DFT results

Co$_{2}$CuAl (P4/mmm, tetragonal) | LDA | net spin moment 0.27 Bohr magnetons per atom
ZrMnNi$_{2}$ (Pmmm, orthorhombic) | PBEsol (remark: not the ground state) | heat of formation -0.20 eV/atom
WRh (Pmma) | optB88-vdW (remark: doubtful: it includes the strain energy of another functional's geometry) | heat of formation -0.17 eV/atom
A15 Cr3Pt (Pm-3n) | r2SCAN | unit-cell parameter a 4.629 Å | density ρ 11.75 g/cm³ | average distance from each atom to its closest neighbor 2.383 Å | shortest Cr nearest-neighbour distance 2.315 Å | longest center-to-vertex distance in the Cr coordination polyhedron 2.835 Å [observed: a = 4.706 Å (A15)]
Ag$_{2}$B$_{2}$SSe$_{3}$ (C2, monoclinic), ordered C2 structure with 50% unlike-atom pairs | DD-r²SCANH | calculated VBM–CBM gap 2.72 eV
Nb$_{3}$MoCu$_{2}$Al$_{6}$ (P3m1, trigonal), applied [11$\bar{2}$0]–[0001] shear of +4.5% | r2SCAN | calculated VBM–CBM gap 0.00 eV
molybdenum phosphide (MoP) (P6$_{3}$/mmc, hexagonal), -2% isotropic strain within the (0001) plane | LDA | minimum optical phonon frequency ω$_{min}$ at the Γ point (imaginary modes negative) 181.2 1/cm
PbGeP2 (I-42d) | PBEsol | reflectivity at 589 nm 58.12 % | extinction coefficient at 589 nm 3.564 | refractive index at 193 nm 0.951 | extinction coefficient at 193 nm 2.357
HfTiPd4 (P4/mmm) | PET-OMat-S (machine-learned potential) | configurational energy (Cmmm ordering taken as zero) 0.626 meV/atom
PdPt$_{2}$SbTe (P2$_{1}$/m, monoclinic), in the PdPt$_{2}$AsTe lattice | HSE06 | calculated VBM–CBM gap 0.00 eV
Pt$_{7}$Pb (Fm$\bar{3}$m, cubic), in the Pt$_{7}$Ge lattice | GFN1-xTB (tight binding) | isotropic aggregate V$_{P}$ 3.687 km s⁻¹ | S-wave velocity of the polycrystalline material 0.927 km s⁻¹ | Debye temperature derived from elastic moduli 124.1 K
UBa2P2O10 (C2/m) | r2SCAN | calculated smallest valence-to-conduction band gap at the same k-point 2.524 eV
MnPt$_{3}$Ni$_{12}$ (P4/mmm, tetragonal) | PET-OMat-S (machine-learned potential) | heat of formation -0.08 eV/atom
SbInF$_{6}$ (R$\bar{3}$, rhombohedral), -0.75% isotropic strain within the (0001) plane | r2SCAN | strain perpendicular to the (0001) plane 0.551 %
Ga$_{4}$SbBi$_{3}$ (R3m, rhombohedral), applied [1$\bar{1}$00]–[0001] shear of +1.12% | r2SCAN | average distance from each atom to its closest neighbor 2.710 Å
NiFe (Pm$\bar{3}$m, cubic) | r2SCAN | heat of formation 0.04 eV/atom
CrNi$_{2}$ (Pnma, orthorhombic) | PBEsol | density ρ 8.903 g/cm³ | average distance from each atom to its closest neighbor 2.424 Å | unit-cell parameter a 4.206 Å | cell parameter along the b axis 4.006 Å | lattice parameter c 7.500 Å | Ni-site bond length averaged over the 12 nearest neighbours 2.460 Å
Mg$_{2}$HgZnS$_{4}$ (Cm, monoclinic), +1.5% isotropic strain within the (010) plane | HSE06 | longest center-to-vertex distance in the Zn coordination polyhedron 2.389 Å | strain perpendicular to the (010) plane -1.271 %
CoAl6 (R-3m) | PBEsol+DMFT | calculated VBM–CBM gap 0.00 eV
Zr$_{2}$Ni$_{12}$Si$_{7}$ (P$\bar{3}$, trigonal) | r2SCAN | heat of formation -0.65 eV/atom
HfTiNbGe (P4mm, tetragonal) | LDA | heat of formation -0.41 eV/atom
VSi$_{3}$C$_{4}$ (R3m, rhombohedral) | r2SCAN | electronic DOS in a window of about ±0.2 eV centered on the Fermi energy 0.146 states/eV per atom | degree of spin polarisation around E$_{F}$ 60.33 % | maximum site-projected spin moment 0.897 μB
CsCl-type iron monoaluminide, applied [001]–[110] shear of +4.5% | r²SCAN+SOC | electronic DOS in a window of about ±0.2 eV centered on the Fermi energy 0.945 states/eV per atom | maximum site-projected spin moment 0.916 μB | maximum absolute local orbital moment 0.047 μB [observed: unstrained FeAl (Pm-3m): ordered moment = 0 μB (for Fe)]
MoIrCo6 (P4/mmm) | PBEsol+DMFT | largest persistent d-electron local moment in the paramagnet 0.488 μB | maximum instantaneous local moment of a d shell 1.757 μB | effective mass enhancement 1.598
MgHF (Pmn21) | evGW0@PBEsol | calculated smallest valence-to-conduction band gap at the same k-point 8.326 eV | median ħω of optical transitions 12.69 eV
Ru3Co2Si5 (R-3m) | PBEsol | net spin moment 0.17 Bohr magnetons per atom
ZnN$_{4}$H$_{8}$Cl$_{2}$ (C2/m, monoclinic) | DD-r²SCANH | calculated smallest valence-to-conduction band gap at the same k-point 8.281 eV | median ħω of optical transitions 13.91 eV
Ti2Co4CuRh (P4/mmm), at 2.5 GPa | PBEsol | electronic DOS in a window of about ±0.4 eV centered on the Fermi energy 1.028 states/eV per atom | degree of spin polarisation around E$_{F}$ -19.22 % | maximum site-projected spin moment 0.627 μB
Sr2AgHgBi2 (P3m1), -1.5% biaxial strain in the (0001) plane | r2SCAN | cell volume per atom 31.3 Å^3/atom
manganese(II) nitride (Mn$_{3}$N$_{2}$) (I4/mmm, tetragonal), -1% isotropic strain within the (001) plane | PET-OMat-S (machine-learned potential) (remark: not the ground state) | strain energy 2.094 meV/atom | mean biaxial stress (tension positive) -3.761 GPa
Ni$_{2}$VPO$_{7}$ (Cm, monoclinic), FM configuration | PBEsol+U | maximum site-projected spin moment 1.667 μB
ZnBr3 (C2) | PBEsol | bulk modulus B 6 GPa